{"compound": "Ni5Si2", "space_group": "#10", "system": "platinum substitutional on nickel (11-fold site), 1 in 20", "method": "HISS", "electronic density of states near the Fermi level (within about 0.4 eV) [states/eV per atom]": 0.266}
{"compound": "Au5Pt4 (110) surface", "space_group": "#139", "system": "18.1 Å film", "method": "r2SCAN+D3(BJ)-ATM+SOC", "remark": "doubtful: it includes the strain energy of another functional's geometry", "specific surface energy [J/m²]": 2.05}
{"compound": "wolframite-type MgMoO4", "space_group": "P2/c", "method": "HLE17", "theoretical largest eigenvalue gap in the neighborhood of the Fermi level [eV]": 2.622, "theoretical occupied-unoccupied gap [eV]": 2.622, "expt.": "MgMoO4 (C2/m): optical gap 4.97 eV (the energy at which the edge's Urbach tails converge, from 100 to 500 K, by optical absorption, on a single crystal)"}
{"compound": "SnAl3Hf12", "space_group": "#123", "system": "neutral antisite tin on the aluminum sublattice (site 1 of 2), 32-atom cell, from the pure elements", "method": "r2SCAN", "defect formation energy [eV]": 0.02}
{"compound": "SrBa3Se3Te", "space_group": "#71", "method": "HSE06", "mean atomic volume [Å³/atom]": 36.9}
{"compound": "MoW2Ta3 (100) surface", "space_group": "#10", "system": "5.6 Å film", "method": "r2SCAN+SOC", "workfunction [eV]": 3.91}
{"compound": "TiNiAl2", "space_group": "Cmcm", "system": "(001) surface, 12.5 Å film", "method": "r2SCAN", "electronic density of states near the Fermi level (within about 0.2 eV) [states/eV per atom]": 0.703}
{"compound": "GaCuLa (10-10) surface", "space_group": "#189", "system": "6.1 Å film", "method": "PBEsol", "electronic density of states near the Fermi level (within about 0.2 eV) [states/eV per atom]": 0.869}
{"compound": "MnCo3Fe4", "space_group": "#47", "method": "PBEsol+DMFT", "maximum long-time d-shell magnetic moment in the paramagnetic phase [μB]": 2.781, "maximum equal-time d-shell moment [μB]": 3.190}
{"compound": "CsRbMg4Hg4As6", "space_group": "Fmmm", "method": "PBEsol", "enthalpy of mixing ΔH_mix from the Pmmm end members CsMg2Hg2As3 and RbMg2Hg2As3 [meV/atom]": 0.690}
{"compound": "Ga3InN3As", "space_group": "#8", "method": "r2SCAN", "electronic density of states near the Fermi level (within about 0.4 eV) [states/eV per atom]": 0.053}
{"compound": "TiZr4HfN6", "space_group": "#6", "system": "neutral zirconium vacancy (site 4 of 4), 24-atom cell, from the pure elements", "method": "AM05", "remark": "doubtful: it includes the strain energy of another functional's geometry", "defect formation energy [eV]": 3.75}
{"compound": "Ga5In3Se8", "space_group": "#156", "system": "neutral gallium vacancy (site 3 of 5), 64-atom cell", "method": "r2SCAN+D3(BJ)", "remark": "doubtful: the moment doesn't fit the electron count, so bands are partly filled on this k-mesh", "total spin magnetic moment of the cell [μB]": 0.779, "largest local magnetic moment (spin contribution) [μB]": 0.069}
{"compound": "Ni3Ti5 (110) surface", "space_group": "#123", "system": "4.2 Å film", "method": "r2SCAN+rVV10", "workfunction [eV]": 4.01}
{"compound": "Hf2PtSe4TeS", "space_group": "Cm", "method": "r2SCAN+D3(BJ)", "E_f [eV per atom]": -1.13}
{"compound": "AgCo4Ru3", "space_group": "#1", "method": "PBEsol", "unit cell dimension a [Å]": 2.647, "unit cell dimension b [Å]": 5.006, "cell length c [Å]": 7.861, "ρ_calc [g/cm3]": 10.87, "mean nearest-neighbour (NN) spacing [Å]": 2.472, "average nearest-neighbor distance around Ag (CN = 12) [Å]": 2.681}
{"compound": "SnCdCu2S2Se2", "space_group": "#5", "system": "bromine substitutional on selenium, 1 in 8", "method": "r2SCAN+SOC", "theoretical largest eigenvalue gap in the neighborhood of the Fermi level [eV]": 0.310, "theoretical occupied-unoccupied gap [eV]": 0.000}
{"compound": "NbYSi (001) surface", "space_group": "#129", "system": "15.4 Å film", "method": "HSE06", "theoretical energy gap [eV]": 0.00}
{"compound": "InGa4AsSb4", "space_group": "R3m", "system": "(11-20) surface, 4.3 Å film", "method": "HSE06", "theoretical energy gap [eV]": 1.67}
{"compound": "BaNbP2O8", "space_group": "P-3m1", "system": "Si substituting for P, 16.7% Si", "method": "LDA", "electronic density of states near the Fermi level (within about 0.4 eV) [states/eV per atom]": 0.333}
{"compound": "AlGa2Hf2", "space_group": "#43", "system": "neutral antisite aluminum on the hafnium sublattice, 30-atom cell, from the pure elements", "method": "r2SCAN", "defect formation energy [eV]": 2.36}
{"compound": "iron disilicide", "space_group": "#123", "system": "lead substitutional on silicon, 1 in 16", "method": "r2SCAN", "electronic density of states near the Fermi level (within about 0.4 eV) [states/eV per atom]": 0.419}
{"compound": "SnZrS4", "space_group": "#15", "system": "atomically thin sheet, 2 layers", "method": "rev-vdW-DF2", "theoretical energy gap [eV]": 0.90}
{"compound": "Al2LaBaO6", "space_group": "#225", "system": "neutral lanthanum vacancy, 40-atom cell, from the pure elements", "method": "PBEsol", "defect formation energy [eV]": 12.32}